Calculated properties

Crystal & Space group & Method & Average volume per atom [Å3/atom] & expt. \\
\hline
CaSiB3 & P4/mbm & r2SCAN meta-GGA & 12.8 & - \\
PbCdNa2 & P63/mmc & r2SCAN meta-GGA & 28.6 & PbCdNa2 (F-43m): volume = 25.22 Å³/atom (diffraction) \\
PdK4P2Br2 & Cmcm & r2SCAN+rVV10 & 28.6 & - \\
EuSiF6 & R-3 & DFT (PBE) & 17.1 & - \\
KClO4 & F-43m & DFT (PBE) & 18.8 & volume = 17.37 Å³/atom (diffraction) \\
Na2LiPO4 & Pc & r2SCAN meta-GGA & 11.9 & - \\
calcium metagermanate perovskite & Pnma & HSE06 hybrid DFT & 10.3 & volume = 10.32 Å³/atom (diffraction) \\
ThMoO4(TeO3) & P3m1 & r2SCAN+D4 & 18.1 & - \\